Computed values

OFR2 gives bismuthinite (Bi2S3) (space group Pnma) an E_f of -0.41 eV/atom. In experiments on it, the formation enthalpy is -143 kJ/mol.